Calculated properties

cubic CdF₂, -1.6% biaxial strain in the (001) plane / AM05 / calculated minimum direct band gap: 3.518 eV; vs experimental value: unstrained CdF2 (Fm-3m): smallest direct gap = 8.4 eV
YZn₅ intermetallic in P6/mmm / PBEsol / mean atomic volume: 16.2 Å³ per atom; vs experimental value: volume = 17.00 Å³/atom (diffraction)
TiTaN (titanium tantalum nitride) in P3m1 / PBEsol / formation enthalpy: -1.26 eV per atom
Pd, +2.4% uniaxial strain along [001], other dimensions held / PBEsol / mean nearest-neighbor separation: 2.740 Å / minimum first-shell distance around Pd: 2.740 Å / d_max from Pd to its first coordination shell: 2.773 Å
B2 ZrRu / WC / DOS near EF (about ±0.2 eV): 0.301 states/eV per atom
Pt in Fm-3m / LDA / DOS near EF (about ±0.2 eV): 1.728 states/eV per atom / ⟨vF⟩: 4.475 10⁵ m/s / free-carrier plasma energy averaged over all directions: 9.029 eV / direction-averaged resistivity scaling figure of merit (ρ0λ): 3.408 10⁻¹⁶ Ω m²; vs experimental value: plasma energy = 5.1 eV
HfPdSi (hafnium palladium silicide) in F-43m / LDA / lowest zone-center optical phonon frequency (negative if imaginary): 206.4 cm^-1
hexagonal close-packed Lu / PBE / mean atomic volume: 28.9 Å³ per atom; vs experimental value: volume = 29.50 Å³/atom (diffraction)